Computed values

Calculations on Nb₃VSe₄Te₄ in #156 with PBE+D3(BJ) yield a largest local spin magnetic moment μ_spin of 0.757 Bohr magnetons.

Calculations on Sn₂TiBiO₆ in #225 with LDA yield a V/N of 13.6 Å³ per atom.

Calculations on Sn₂Si₃Ge₅ in #5 (-3% strain applied along the [100] axis) with PBEsol yield a lattice parameter a of 12.44 Å, a length of lattice vector b of 5.821 Å, a unit-cell parameter c of 8.901 Å, a mass density of 4.854 g/cm3, an avg. NN distance r_NN of 2.432 Å and a shortest Sn–neighbor distance in the first coordination shell of 2.602 Å.

With PET-MAD-S 1.6 (machine-learned potential), we obtain for RbHgCl₃ in #221 a V/N of 29.6 Å³ per atom.

With LDA, we obtain for KLi₂BN₂ in #139 a modulus of rigidity (Hill average) of 31.91 GPa, a VRH-averaged elastic modulus E of 82.59 GPa, a single-crystal elastic constant C11 of 112.4 GPa, a single-crystal elastic constant C12 of 51.74 GPa and a single-crystal elastic constant C13 of 41.19 GPa.

Calculations on Sr₂ZrSnO₆ in #225 with r2SCAN yield a ΔE_f of -3.02 eV/atom.

With HSE06@PBE, we obtain for Tl₃NbSe₄ in #217 (under biaxial strain of +2% in the (110) plane) a calculated band gap E_g of 2.54 eV.

With PBEsol, we obtain for double perovskite strontium gallium tantalate in #225 a calculated minimum direct band gap of 3.935 eV.

With SCAN, we obtain for SrPbNb2O6 in P4/mmm an electronic density of states near the Fermi level (within about 0.2 eV) of 0.334 states/eV per atom.

As measured, TiO2 (I41/amd) has a band gap of 3.3 eV (anatase, approximate value). Calculations on anatase (titanium(IV) oxide) with HSE03 yield a calculated band gap E_g of 3.30 eV.

With PBE+D3(BJ), we obtain for CuBiCl4 in C2/m a ΔE_f of -0.79 eV/atom.

Calculations on Sr₂HfSnO₆ in #87 with LDA yield a V/N of 13.0 Å³ per atom.

Measurements on SmCoGa4 (Cmcm) find a volume of 17.32 Å³/atom (293 K, diffraction). With PBE, we obtain for SmCoGa₄ in #63 a V/N of 17.6 Å³ per atom.

In experiments on Fe (fcc, Fm-3m), the saturation moment per atom is 2.5 μB (film, metastable fcc, epitaxial, high-spin, lattice constant 3.65 A). With PBEsol, we obtain for fcc elemental iron a net magnetic moment μ of 0.93 μB per atom.

With MS2, we obtain for Pb2HfTiO6 in Pmm2 (remark: doubtful: it includes the strain energy of another functional's geometry) a ΔE_f of -2.55 eV/atom.

With PBEsol, we obtain for In₄Al₂P₃As₃ in #25 (under biaxial strain of -3% in the (001) plane) a V/N of 24.2 Å³ per atom.